Formula & Space group & Case & Theory & Theoretical minimum direct band gap [eV] & measured \\
\hline
In3AsSb2 & Imm2 & +0.75% biaxial strain in the (001) plane & hybrid DFT (HSE06) & 0.236 & - \\
MoSSe & - & two-dimensional (2D) nanosheet, +1.2% uniaxial strain along the shortest lattice vector & GFN1-xTB (tight binding) & 1.317 & - \\
SnSe & P63mc & - & PBE0 & 1.784 & SnSe (orthorhombic layered Pmcn, Pnma): smallest direct gap 1.05 eV (300 K, polarised white-light reflection/transmission) \\
Cd$_{3}$TeS$_{2}$ & Cmc2$_{1}$ & - & MS2 & 1.269 & - \\